formula & symmetry & functional & result & experiment \\
\hline
perovskite potassium copper fluoride & I4/mcm, No. 140 & rVV10 & lattice parameter a 5.849 Å; lattice parameter c 7.952 Å & a = 5.855, c = 7.852 Å (tetragonal distorted perovskite, X-ray diffraction) \\
orthorhombic CuFe$_{2}$S$_{3}$ & - & revTPSS & lattice parameter a 6.205 Å; lattice constant b 10.862 Å; lattice parameter c 6.320 Å & a = 6.234, b = 11.12, c = 6.468 Å (diffraction, on the paper's own axes) \\